Calculated properties

| formula | symmetry | system | theory | remark | result | experiment |
|---|---|---|---|---|---|---|
| Hf5 Ir4 Rh1 | P4/mmm | - | PBEsol | - | formation energy per atom -0.9 eV per atom | - |
| HfNAt | Pmmn | - | PET-MAD-S 1.6+D3(BJ) (machine-learned potential) | - | formation energy per atom -1.6 eV per atom | - |
| Cd7 Cu1 | Fmmm | lattice fixed to that of Ag7Cu | HSE12s | - | calculated electronic band gap 0.0 eV | - |
| silver tetrathioarsenate | I-42m | - | LDA | doubtful: it includes the strain energy of another functional's geometry | formation energy per atom -0.1 eV per atom | - |
| TaNb2WC4 | R-3m | R-3m order with 20% unlike pairs | OFR2 | - | average DOS within approximately ±0.4 eV of the Fermi level 0.384 states/eV per atom | - |
| Cu1 O6 Ru1 Sr3 | C2/c | - | PET-OMat-S (machine-learned potential) | - | mean atomic volume 14 Å3/atom | - |
| ordered Cd0.8Hg0.2O | I4/m | - | SevenNet-0 (machine-learned potential) | - | mean atomic volume 14 Å3/atom | - |
| C14 F8 S2 | P2_1/c | - | HSE06+D3 | - | calculated E_g (direct) 3.666 eV | - |
| Au1 Bi1 Cs2 | Cmcm | - | HSE06 | - | a 11.95 Å; b 8.109 Å; lattice parameter c 7.496 Å; D_calc 6.145 g cm⁻³; mean NN distance 3.237 Å; shortest Bi–neighbor distance in the first coordination shell 2.747 Å | - |
| t-elemental selenium | - | - | r2SCAN+D3(BJ) | - | mean atomic volume 27 Å3/atom | volume 27.10 Å³/atom (diffraction) |
| I4 Mg1 V1 | P2/m | - | HSE06+D3(BJ) | - | calculated electronic band gap 3.6 eV | - |
| Pb4 Se2 Sn1 Te3 | Imm2 | (010) plane strained biaxially by +3% | GFN1-xTB (tight binding) | - | E(ε) − E(0) 35.77 meV/atom; mean in-plane stress σ_∥ (positive = tensile) 5.502 GPa | - |
| N6 Zn1 | C2 | (001) plane strained biaxially by -3% | HSE06 | doubtful | effective mass of electrons 1.31 mₑ | - |
| Mg1 O6 Sr1 Ta1 Y1 | F-43m | - | HSE06 | - | mean atomic volume 12 Å3/atom | - |
| GaAl4SbAs4 | Imm2 | - | PET-OMAD-S (machine-learned potential) | without LO-TO splitting | highest optical phonon frequency at Γ 356 cm^-1 | - |
| VAu2 | Cmcm | +1.2% biaxial strain in the (010) plane | vdW-DF2 | - | net magnetic moment μ 0.0 μB/atom | - |
| C2H6O2S | Cmcm | - | HSE06+D3 | - | b 7.927 Å; D_calc 1.550 g cm⁻³; mean NN distance 1.184 Å | a = 7.129, b = 7.932, c = 7.177 Å (4 K, diffraction, on the paper's own axes) |
| neptunium | P4/nmm | (001) plane strained biaxially by +2% | CHGNet 0.3.0 (machine-learned potential) | doubtful: it relaxed to a cell whose proportions differ from the given one's by over 8% | mean atomic volume 19 Å3/atom | unstrained Np (Pnma): volume 19.22 Å³/atom (diffraction) |
| α-SnSe | Pnma | +1.5% uniaxial strain along [001] | vdW-DF-C09 | - | harmonic mean of the directional hole effective masses 0.319 mₑ | unstrained SnSe (orthorhombic, Pnma): hole mass 0.15 m_e (density-of-states) |
| As2 Ga2 In1 P1 | P3m1 | - | PBEsol | - | mean atomic volume 24 Å3/atom | - |
| Cu1 Hf6 Se1 Te1 | P-6 | - | SevenNet-l3i5 (machine-learned potential) | - | mean atomic volume 20 Å3/atom | - |
| Ta1 W6 | C2/m | - | PBEsol | - | average DOS within approximately ±0.2 eV of the Fermi level 0.366 states/eV per atom | - |
| BaPd2S4 | P21/m | +0.8% biaxial strain in the (001) plane | evGW0@PBEsol | - | calculated electronic band gap 1.7 eV | - |
| ordered Zr0.5Ti3.5AuAg | I4mm | (001) plane strained biaxially by +2.25% | EAM (force field) | doubtful: it relaxed to a cell whose proportions differ from the given one's by over 8% | mean atomic volume 19 Å3/atom | - |